monoclinic ordered SnS₁.₄Se₀.₆ (Cm, no. 8) was studied in PBE+D3(BJ) (remark: doubtful), where its orientationally averaged effective hole mass (harmonic average) equals 0.564 m_e.

Within DFT-PBEsol, a (110) slab of cubic W (Im3̄m, no. 229) (film thickness 17.9 Å) is found to have a surface energy σ of 3.54 J m-2. As measured, W (Im-3m) has a mean surface energy of 2.8 J/m² (crystal-vapor).

A neutral O vacancy (site 3 of 10) in monoclinic ordered Ta₁.₅Nb₀.₅O₅ (Pm, no. 6) (supercell of 28 atoms) was studied in DFT (LDA), where its average outward displacement of the defect's nearest neighbors equals 0.009 angstrom and its max. displacement of host atoms equals 0.319 angstrom.

Within DFT-PBEsol, a neutral Ti vacancy in tetragonal TiMoPd₂Si₄ (P4/mmm, no. 123) (supercell of 32 atoms) is found to have an average outward displacement of the defect's nearest neighbors of -0.070 angstrom and a max. displacement of host atoms of 0.115 angstrom.

Within DFT-PBEsol, orthorhombic CaBi₂ (Cmcm, no. 63) is found to have an a of 4.719 angstrom, a b of 16.84 angstrom, a c lattice constant of 4.507 angstrom, a density of 8.493 g/cm3, a mean nearest-neighbour (NN) spacing of 3.252 angstrom and a shortest interatomic contact of 3.177 angstrom. As measured, CaBi2 (Cmcm) has a = 4.697, b = 17.069, c = 4.613 Å (diffraction, on the paper's own axes).

An As dopant on a S site (site 2 of 3) in wurtz-stannite Li₂CdSnS₄ (substitution level 1/16) was studied in mBJ, where its calculated largest energy gap near the Fermi level equals 1.754 eV and its calculated gap between the highest occupied and lowest unoccupied levels equals 1.754 eV. Experiment gives undoped Li2CdSnS4 (Pmn21) a band gap of 3.26 eV (powder, diffuse reflectance).

Within DFT-PBEsol, a (001) slab of orthorhombic MgNb₂O₅ (Cmcm, no. 63) (film thickness 14.7 Å) is found to have a calculated band gap of 0.00 eV.

Within SCAN, a (112̄0) slab of rhombohedral ordered CdS₀.₆Se₀.₄ (R3m, no. 160) (film thickness 6.3 Å) is found to have an E_vac − E_CBM of 4.00 eV.

Within DFT-PBEsol, monoclinic HfZr₂TiSO₇ (C2, no. 5) (remark: doubtful) is found to have an effective mass of electrons of 0.91 m_e.

Within r2SCAN+rVV10, a Te dopant on an I site (next to 3 Pb) in rhombohedral PbSnI₄ (R3̄m, no. 166) (doped with 6.25% tellurium) (remark: doubtful: the moment doesn't fit the electron count, so bands are partly filled on this k-mesh) is found to have a net spin magnetisation per cell of 0.865 μ_B and a highest spin moment of any atom of 0.219 μ_B.

monoclinic Ti₃Sn₂Sb₂ (C2/m, no. 12) was studied in SevenNet-l3i5 (machine-learned potential), where its shear modulus (VRH average) equals 20.53 GPa and its VRH-averaged elastic modulus E equals 55.76 GPa.

Within DFT-PBEsol, a (101̄0) slab of hexagonal FeSe (P6₃/mmc, no. 194) (film thickness 9.7 Å) is found to have a net magnetic moment μ of 0.99 μB/atom.

A Te dopant on an I site in a sheet of HfNI (substitution level 1/8) was studied in DFT-PBE, where its calculated largest energy gap near the Fermi level equals 0.478 eV and its calculated gap between the highest occupied and lowest unoccupied levels equals 0.000 eV.

Within PET-OMAD-S+D3(BJ) (machine-learned potential), a (010) slab of monoclinic ZrO₂ (film thickness 5.2 Å) is found to have a surface energy σ of 2.94 J m-2. In the lab, ZrO2 (monoclinic, P21/c) shows a mean surface energy of 2.9 J/m² (surface enthalpy, hydrated surface, averaged over facets, calorimetry on nanoparticles).

Within DFT-PBEsol, a (110) slab of cubic Fe (Fm3̄m, no. 225) (film thickness 8.4 Å) (remark: doubtful) is found to have a mean nearest-neighbour (NN) spacing of 2.309 angstrom, a height difference between the highest and lowest nuclei in the film of 6.970 angstrom and a shortest interatomic contact of 2.277 angstrom.

A neutral Pb vacancy in rock-salt PbTe (Fm3̄m, no. 225) (supercell of 32 atoms) was studied in DFT-PBE, where its calculated largest energy gap near the Fermi level equals 0.747 eV and its calculated gap between the highest occupied and lowest unoccupied levels equals 0.000 eV. In the lab, undoped PbTe (rock salt, Fm-3m) shows a band gap of 0.31 eV (300 K).